Computed values

Ta2AlC MAX phase (space group P63/mmc), (0001)-oriented surface / BEEF-vdW, on RPBE's structures / E_ads of CO (BEEF-vdW) -2.45 eV
Sr2AlSbO6 (space group Fm-3m) / hybrid DFT (HSE06) / theoretical minimum direct band gap 4.19 eV
KYRuH6 (space group F-43m) / DFT (r2SCAN) / bulk modulus B 63 GPa
gadolinium fluoride (space group Fm-3m) / an estimate of Ce³⁺'s light (r2SCAN+U ΔSCF and a learned potential's force constants, scaled to measurement) (remark: in a strongly distorted host) / predicted energy of the 5d–4f luminescence of Ce³⁺ 4.91 eV
YRuSi2 (space group P21/m) / DFT (PBEsol) / theoretical band gap 0.00 eV
Gd2SCl4 (space group C2/c) / DFT (r2SCAN) / shear modulus G 22 GPa / tensile modulus 59 GPa
cristobalite-type boron arsenate / r2SCAN+rVV10 / formation energy per atom -1.86 eV per atom
Mg3Rh2Cd3 (space group P-62m) / DFT (r2SCAN) / formation energy per atom -0.30 eV per atom
K2Ca4USi4O16 (space group P-1) / DFT (r2SCAN) / net magnetic moment μ 0.00 μB/atom
Rh3Se8 (space group R-3) / DFT (r2SCAN) / volume per atom 19.8 Å3/atom; vs experiment: volume = 19.29 Å³/atom (diffraction)
ZnSc2O4 spinel / DFT (r2SCAN) / bulk modulus B 165 GPa
La6WO12 (space group R-3), (21-31)-oriented surface / r2SCAN+rVV10 / specific surface energy 0.89 J m-2
Sr4PI5 (space group C2/m) / r2SCAN+rVV10 / formation energy per atom -1.84 eV per atom
Sc6As5Se (space group C2/m), (10-1)-oriented surface / r2SCAN+rVV10 / WF 3.88 eV
CrGa2 (space group I4/mmm), (001)-oriented surface / DFT (r2SCAN) / WF 4.21 eV
PmAg3Te3 (space group R-3) / DFT (r2SCAN) / formation energy per atom -0.69 eV per atom
Ca6TiO8 (space group Fm-3m) / r2SCAN+U / theoretical minimum direct band gap 4.09 eV
rock-salt zinc selenide, (311)-oriented surface / DFT (r2SCAN) (remark: perhaps lowered by a distortion) / specific surface energy 0.21 J m-2; vs experiment: ZnSe (F-43m): surface energy = 0.6 J/m² ((110) face, fracture energy, fracture experiments)
K2Sn(SO4)2 (space group R-3m) / hybrid DFT (HSE06) / theoretical band gap 5.23 eV
CuZn7In16O32 (space group P-43m) / r2SCANh / ρ_calc 6.76 g/cm3 / decomposition energy (negative if stable) 47 meV/atom
In2Ti2O7 (space group Fd-3m) / DFT (r2SCAN) / ρ_calc 5.91 g/cm3 / decomposition energy (negative if stable) 111 meV/atom / energy of cohesion 5.62 eV per atom
Nd2Hf2O7 (space group Fd-3m), (110) surface / DFT (r2SCAN) / specific surface energy 1.32 J m-2
Hf2Rh6H (space group Fm-3m) / DFT (r2SCAN) / formation energy per atom -0.75 eV per atom
MgNiAl4 (space group Pmma), (212)-oriented surface, non-spin-polarized / DFT (r2SCAN) / WF 4.01 eV